Calculated properties

With r2SCAN, we obtain for the (210) surface of A15 Mo<sub>3</sub>Ge (Pm-3n) a work function of 4.42 eV.
With r2SCAN+rVV10, we obtain for Ba<sub>2</sub>LuHO<sub>3</sub> (P4/nmm) a volume of 18.1 Å³ per atom.
Calculations on Yb<sub>6</sub>Cu<sub>22</sub>Al (Fm-3m) with r2SCAN yield a bulk modulus of 96 GPa.
Calculations on KMoO<sub>3</sub> (Cmmm) with r2SCAN yield a density of 4.62 g/cm³, an energy above competing phases of 138 meV/atom, a cohesive energy of 5.09 eV/atom and a states at Fermi level of 0.14 per eV per atom.
Calculations on Ba5Lu2Hf2O11F2 (I4/mmm) with r2SCAN yield a calculated band gap of 3.29 eV.
With r2SCAN, we obtain for LiCu5Pt6O12 (P2/m) a largest atomic moment of 0.60 μB, a magnetisation of 0.03 T, a size of the spin polarisation at Fermi level of 72 % and a lead of parallel spins over the best other order of -17 meV per magnetic atom.
Calculations on a (111)-oriented Ag7Bi8Cl48Cs16Rh surface (Fm-3m) with r2SCAN yield a surface energy of 0.19 J/m².
With r2SCAN, we obtain for BaYCuS<sub>3</sub> (Cmcm) a magnetic moment of 0.00 μB per atom.
With r2SCAN, we obtain for the (111) surface of Sn<sub>12</sub>Ge<sub>4</sub>Si (Fd-3m) a surface energy of 0.53 J/m².
With r2SCAN, we obtain for the (211) surface of A15 niobium-germanium a surface energy of 1.99 J/m².
With r2SCAN+rVV10, we obtain for SbO<sub>2</sub>(OH)·H<sub>2</sub>O (P2<sub>1</sub>) a calculated band gap of 3.16 eV.
Calculations on L10 FePt (P4/mmm) with r2SCAN yield a bulk modulus of 218 GPa. In the lab, FePt (L1_0 tetragonal, P4/mmm) shows a bulk modulus of 231 GPa (300 K, high-pressure synchrotron powder XRD).